| Formula | Space group | Theory | Formation energy per atom [eV per atom] | experiment |
|---|---|---|---|---|
| CaTaO₃ | Pm-3m, No. 221 | r²SCAN | -3.03 | - |
| Ba₂LaRuO₆ | C2/m, No. 12 | MACE-MPA-0 (machine-learned potential) | -2.52 | - |
| HfTiO4 | P21212 | PW91 | -3.36 | HfTiO4 (orthorhombic alpha-PbO2 type, disordered, Pbcn): formation enthalpy = -2034 kJ/mol, or -3.513 eV/atom (powder, 298 K, oxide-melt solution calorimetry with tabulated oxide enthalpies) |
| alpha-quartz SiO2 | P3221 | revPBE | -2.68 | formation enthalpy = -910.7 kJ/mol (alpha quartz, single crystal, 298.15 K) |
| Cr₆ZnGeC₂ | P4/mmm, No. 123 | GGA-PBEsol | 0.04 | - |
| Mo₈Se₃Te | P3m1, No. 156 | PBE+D3(BJ) | 0.22 | - |
| TiNb3O8 | Immm | MACE-MPA-0 (machine-learned potential) | -2.74 | - |
| ZrSi₃C₄ | P3m1, No. 156 | PET-OMAD-S (machine-learned potential) | -0.11 | - |